Computed values

When tetragonal Ni₂YB₂C [I4/mmm] is calculated with BEEF-vdW, the bulk modulus is 178 GPa. Experimentally, it has a bulk modulus of 201.6 GPa (single crystal, 77 K, from ultrasonic single-crystal elastic constants).
When CsSmGeSe4 [P212121] is calculated with hybrid DFT (HSE06), the formation energy is -1.3 eV/atom.
We ran HSEsol on cubic La₂O₃ [Ia3̄] and found that its calculated least direct gap is 5.01 eV. As measured, La2O3 (C-form, Ia-3) has an optical gap of 5.6 eV (film, onset of strong absorption, UV absorption edge).
When wurtz-kesterite SnZnLi₂Se₄ (with r2SCAN cell and atomic positions) is calculated with QSGW with the vertex, the calculated band gap is 3.3 eV. Measurements on it find a band gap of 2.0 eV (monoclinic).
We ran revPBE on Heusler Ni2VSn [Fm-3m] (remark: in its own antiferromagnetic order) and found that its net magnetic moment is 0.0 μB/atom.
We ran OFR2 on half-Heusler NiTiSb and found that its net magnetic moment is 0.0 μB/atom.
When Cs2KMnF6 [Fm-3m] is calculated with PBEsol, Reuss's bound at 300 K, on the crystal relaxed again in that, the bulk modulus is 30 GPa.
When diamond (C) (with r2SCAN cell and atomic positions) is calculated with hybrid DFT (HSE06), the calculated band gap is 5.3 eV. In experiments on it, the band gap is 5.4 eV (diamond, 0 K).
When cotunnite (PbCl₂) is calculated with RPBE, the volume is 42 Å³/atom. Measurements on PbCl2 (Pnma) find a volume of 25.91 Å³/atom (diffraction).
When full-Heusler AlVMn₂ is calculated with DFT (r2SCAN), the formation energy is -0.4 eV/atom.
We ran rev-vdW-DF2 on B3 AlP and found that its elastic constant C33 is 126 GPa, its elastic constant C44 is 61.4 GPa and its elastic constant C66 is 61.4 GPa.
We ran DFT (r2SCAN) on rutile FeF₂ and found that its formation energy is -2.4 eV/atom. As measured, FeF2 (P42/mnm) has a formation enthalpy of -744 kJ/mol.
When α-As₂Te₃ [C2/m] is calculated with MS2, the elastic constant C33 is 43.1 GPa, the elastic constant C44 is 41.4 GPa and the elastic constant C66 is 14.3 GPa.
When orthorhombic Ga₂Ru [Fddd] is calculated with RPBE, the calculated band gap is 0.1 eV. Measurements on it find a band gap of 0.36 eV (polycrystal, 95% dense, Arrhenius fit of resistivity above 500 K).
We ran DFT-PBEsol on chalcopyrite CuInSe2 [I-42d] and found that its volume is 24 Å³/atom. In experiments on it, the volume is 24.29 Å³/atom (diffraction).
When orthorhombic In₄Ba₅Te₄S₇ [Imm2] is calculated with revPBE, the formation energy is -1.3 eV/atom.